Within HISS, Cd2Ge2Sb3P [C2] is found to have a calculated VBM–CBM gap of 0.75 eV.
Within r²SCANh, Ba3MgTa2S9 [P-3m1] is found to have a calculated VBM–CBM gap of 1.15 eV.
Within AM05, Ir2AgZn5 [I4/mmm] is found to have a calculated VBM–CBM gap of 0.00 eV.
KTe [P-62m] (at 0.5 GPa) was studied in DFT (r2SCAN) (remark: doubtful: differences from other cells or methods may come from unequal k-meshes, smearings or other settings), where its calculated VBM–CBM gap equals 0.43 eV.
Within DFT (PBEsol), MnFe6Ge6 [Immm] is found to have a calculated VBM–CBM gap of 0.00 eV.
Within M06-2X, C14H12O8S4 [P-1] (uniaxial strain ε = +1.2% along [100]) is found to have a calculated VBM–CBM gap of 4.03 eV.
pyrite-type palladium diselenide (under +1.8% shear between [110] and [001]) was studied in mBEEF, where its calculated VBM–CBM gap equals 0.00 eV. When unstrained PdSe2 (layered pentagonal, Pbca) is measured, the band gap is 0.5 eV (optical transmission and reflection).
Within DFT (LDA), Ta7In [Cmmm] (6 GPa) is found to have a calculated VBM–CBM gap of 0.00 eV.